Computed values

crystal, space group, case, functional, result, experiment
antifluorite Li2Se, Fm-3m, -, PBEsol, lattice constant a 5.947 Å; density 2.932 g/cm³; mean distance to the nearest neighbour 2.575 Å; mean distance from Li to its 4 nearest neighbours 2.575 Å, "a = 6.002 Å (antifluorite), density = 2.91 g/cm³"
rock-salt BaS, Fm-3m, at 6 GPa, PBEsol, lattice constant a 6.128 Å; density 4.888 g/cm³; mean distance to the nearest neighbour 3.064 Å; shortest distance from S to its first shell of neighbours 3.064 Å; longest distance from S to its first shell of neighbours 3.064 Å; change in volume -9.730 %, "BaS (NaCl type (B1), Fm-3m) at ambient pressure: a = 6.36 Å; BaS (cubic, Fm-3m) at ambient pressure: density = 4.25 g/cm³ (298 K)"
zinc-blende AsB, -, at 12 GPa, PBEsol, lattice constant a 4.665 Å; density 5.608 g/cm³; mean distance to the nearest neighbour 2.020 Å; shortest distance from B to its first shell of neighbours 2.020 Å; longest distance from B to its first shell of neighbours 2.020 Å; change in volume -7.064 %, "AsB (zincblende, F-43m) at ambient pressure: a = 4.78 Å (298 K), density = 5.22 g/cm³ (300 K)"
AuCu3-type In3Sc, -, -, PBEsol, lattice constant a 4.453 Å; density 7.323 g/cm³; mean distance to the nearest neighbour 3.149 Å; mean distance from In to its 12 nearest neighbours 3.149 Å, a = 4.477 Å (Cu3Au type)
fluorite-type H2Ti, -, at 4 GPa, PBEsol, lattice constant a 4.340 Å; density 4.054 g/cm³; mean distance to the nearest neighbour 1.879 Å; shortest distance from H to its first shell of neighbours 1.879 Å; longest distance from H to its first shell of neighbours 1.879 Å; change in volume -2.469 %, "H2Ti (fcc, Fm-3m) at ambient pressure: a = 4.447 Å (made under electron beam, 0.4 Mrad/s, X-ray diffraction), density = 3.752 g/cm³"
B2 NiAl, Pm-3m, -, PBEsol, lattice constant a 2.862 Å; density 6.071 g/cm³; mean distance to the nearest neighbour 2.478 Å, "a = 2.88 Å (B2, kappa-iii precipitate in cast nickel-aluminium bronze), density = 5.86 g/cm³"
scheelite GeO4Zr, -, -, PBEsol, lattice constant a 4.869 Å; lattice constant c 10.54 Å; density 6.061 g/cm³; mean distance to the nearest neighbour 1.840 Å, "a = 4.87, c = 10.57 Å (scheelite type)"
GaBNAs, P-6m2, +0.5% biaxial strain in the (0001) plane, PBE+D3(BJ), lattice constant a 3.310 Å; lattice constant c 6.679 Å; density 4.440 g/cm³; mean distance to the nearest neighbour 1.911 Å; shortest distance from N to its first shell of neighbours 1.911 Å; longest distance from N to its first shell of neighbours 1.911 Å, -
maldonite (Au2Bi), -, at 6 GPa, PBEsol, lattice constant a 7.828 Å; density 16.69 g/cm³; mean distance to the nearest neighbour 2.927 Å; shortest distance from Au to its first shell of neighbours 2.768 Å; longest distance from Au to its first shell of neighbours 2.768 Å; change in volume -4.233 %, "Au2Bi (C15 (Cu2Mg type), Fd-3m) at ambient pressure: a = 7.96 Å (diffraction); Au2Bi (maldonite, Fd-3m) at ambient pressure: density = 15.6 g/cm³"
hcp Zr, -, +1.2% uniaxial strain along [11-20], PBEsol, lattice constant a 3.178 Å; lattice constant c 5.108 Å; density 6.722 g/cm³; mean distance to the nearest neighbour 3.142 Å; shortest distance from Zr to its first shell of neighbours 3.142 Å; longest distance from Zr to its first shell of neighbours 3.220 Å, "unstrained Zr (hcp, P63/mmc): a = 3.22, c = 5.2 Å, density = 6.53 g/cm³ (293 K)"
AlB2-type B2Ta, P6/mmm, -, PBEsol, lattice constant a 3.087 Å; lattice constant c 3.291 Å; density 12.39 g/cm³; mean distance to the nearest neighbour 1.997 Å; mean distance from Ta to its 12 nearest neighbours 2.426 Å, "a = 3.078 Å (hexagonal), density = 12.6 g/cm³ (AlB2 type, X-ray density)"
kotulskite (PdTe), -, at 2 GPa, PBEsol, lattice constant a 4.136 Å; lattice constant c 5.580 Å; density 9.402 g/cm³; mean distance to the nearest neighbour 2.766 Å; shortest distance from Te to its first shell of neighbours 2.766 Å; longest distance from Te to its first shell of neighbours 2.766 Å, "PdTe (NiAs type, P63/mmc) at ambient pressure: a = 4.13, c = 5.66 Å; PdTe (kotulskite, nickeline type, P63/mmc) at ambient pressure: density = 9.18 g/cm³"
BaMg2Sb2, C2/m, -, PBEsol, lattice constant a 8.244 Å; lattice constant b 4.763 Å; lattice constant c 8.060 Å; density 4.507 g/cm³; mean distance to the nearest neighbour 3.007 Å; mean distance from Sb to its 4 nearest neighbours 2.893 Å, "BaMg2Sb2 (Al2CaSi2 type, P-3m1): density = 4.47 g/cm³ (X-ray density)"
Cr3Si-type PtTi3, -, -, PBEsol, lattice constant a 4.979 Å; density 9.115 g/cm³; mean distance to the nearest neighbour 2.563 Å, a = 5.033 Å (A15)
Li2O, Fm-3m, -, PBEsol, lattice constant a 4.586 Å; density 2.058 g/cm³; mean distance to the nearest neighbour 1.986 Å; mean distance from O to its 8 nearest neighbours 1.986 Å, "a = 4.62 Å (fluorite, X-ray diffraction), density = 2.01 g/cm³ (fluorite, X-ray)"
rock-salt SrTe, -, at 4 GPa, PBEsol, lattice constant a 6.414 Å; density 5.418 g/cm³; mean distance to the nearest neighbour 3.207 Å; shortest distance from Sr to its first shell of neighbours 3.207 Å; longest distance from Sr to its first shell of neighbours 3.207 Å; change in volume -8.810 %, "SrTe (NaCl type, Fm-3m) at ambient pressure: a = 6.66 Å (298 K); SrTe (rock-salt, Fm-3m) at ambient pressure: density = 4.83 g/cm³"
CInTi2, P6_3/mmc, at 7.5 GPa, PBEsol, lattice constant a 3.061 Å; lattice constant c 13.78 Å; density 6.611 g/cm³; mean distance to the nearest neighbour 2.296 Å; shortest distance from In to its first shell of neighbours 2.934 Å; longest distance from In to its first shell of neighbours 3.061 Å, "CInTi2 (P63/mmc) at ambient pressure: a = 3.134, c = 14.077 Å (polycrystal, X-ray diffraction), density = 6.19 g/cm³ (X-ray diffraction)"
Al3BN2P2, P-4m2, +2.4% uniaxial strain along [001], r²SCAN, lattice constant a 3.295 Å; lattice constant c 9.548 Å; density 2.910 g/cm³; mean distance to the nearest neighbour 1.960 Å; shortest distance from N to its first shell of neighbours 1.937 Å; longest distance from N to its first shell of neighbours 1.952 Å, -
RuO2, P42/mnm, -, PBEsol, lattice constant a 4.466 Å; lattice constant c 3.094 Å; density 7.160 g/cm³; mean distance to the nearest neighbour 1.934 Å; mean distance from Ru to its 6 nearest neighbours 1.960 Å, "a = 4.51, c = 3.11 Å (tetragonal), density = 6.97 g/cm³ (tetragonal, relative density)"
B1 SbSc, -, -, PBEsol, lattice constant a 5.803 Å; density 5.667 g/cm³; mean distance to the nearest neighbour 2.901 Å, a = 5.86 Å (rock-salt)
rutile-type O2Si, -, at 5 GPa, PBEsol, lattice constant a 4.166 Å; lattice constant c 2.674 Å; density 4.298 g/cm³; mean distance to the nearest neighbour 1.762 Å; shortest distance from Si to its first shell of neighbours 1.762 Å; longest distance from Si to its first shell of neighbours 1.799 Å, "O2Si (stishovite (rutile structure), P42/mnm) at ambient pressure: density = 4.29 g/cm³ (298 K); O2Si (stishovite, P42/mnm) at ambient pressure: a = 4.204, c = 2.678 Å"
GaN3Sc2, Immm, -, PBEsol, lattice constant a 3.107 Å; lattice constant b 4.459 Å; lattice constant c 9.209 Å; density 5.249 g/cm³; mean distance to the nearest neighbour 2.167 Å, -
CaZn2Sb2, P-3m1, -, PBEsol, lattice constant a 4.413 Å; lattice constant c 7.337 Å; density 5.561 g/cm³; mean distance to the nearest neighbour 2.773 Å, a = 4.441 Å
ordered Ga0.5Al0.5N, P3m1, +3% biaxial strain in the (0001) plane, PBEsol, lattice constant a 3.240 Å; lattice constant c 5.016 Å; density 4.541 g/cm³; mean distance to the nearest neighbour 1.931 Å; shortest distance from Ga to its first shell of neighbours 1.968 Å; longest distance from Ga to its first shell of neighbours 1.968 Å, -